crystal & space group & system & theory & remark & result & expt. \\
\hline
Br1 I3 Pb1 Rb2 & Immm, No. 71 & - & HSE06 & - & calculated band gap 2.43 eV & - \\
C2 Hf1 Ti1 & Pmmn, No. 59 & - & PET-OMAD-S (machine-learned potential) & - & shear modulus (Hill average) 164.6 GPa; Young's modulus (Hill average) 402.9 GPa; Poisson's ratio (Hill average) 0.224; longitudinal speed of sound in a polycrystal 7.037 km/s; transverse speed of sound in a polycrystal 4.196 km/s; elastic Debye temperature 619.5 K & - \\
Ge7Si3 & R3m & - & HSEsol & - & calculated band gap 0.94 eV & - \\
cristobalite-type boron arsenate & - & +1.2% (110) biaxial strain & r²SCAN & without LO-TO splitting & highest zone-center phonon frequency 982 cm-1 & - \\
Au1 Hf2 Ni1 & Amm2, No. 38 & - & PBEsol & - & lowest optical phonon at the zone centre (negative if imaginary) 78.97 cm⁻¹ & - \\
CdSnO3 & P21/m & -2.25% uniaxial strain along [010], other dimensions held & r2SCAN-L & - & calculated smallest direct gap 1.034 eV & unstrained CdSnO3 (Pnma): optical gap 3.0 eV (at an unstated temperature) \\
MgCd3SeTe3 & P3m1 & - & PBEsol & - & bulk modulus 42 GPa & - \\
NbW & Fd-3m & -3% uniaxial strain along [001], other dimensions held & PET-OMat-S (machine-learned potential) & without LO-TO splitting & highest zone-center phonon frequency 256 cm-1 & - \\
beta-tungsten monoboride & - & -1.2% strain applied along the [010] axis & r²SCAN & without LO-TO splitting & highest zone-center phonon frequency 658 cm-1 & - \\
lead(IV) oxide & Pnnm, No. 58 & - & CAM-B3LYP & doubtful & calculated band gap 2.49 eV & PbO2 (β, P42/mnm): optical gap 1.7 eV \\
BaAgSn & P4/nmm & - & PET-OMat-S (machine-learned potential) & - & volume 32.4 Å³/atom & - \\
Na3GaP2O8 & C2/m & - & r²SCAN & without LO-TO splitting & highest zone-center phonon frequency 1187 cm-1 & - \\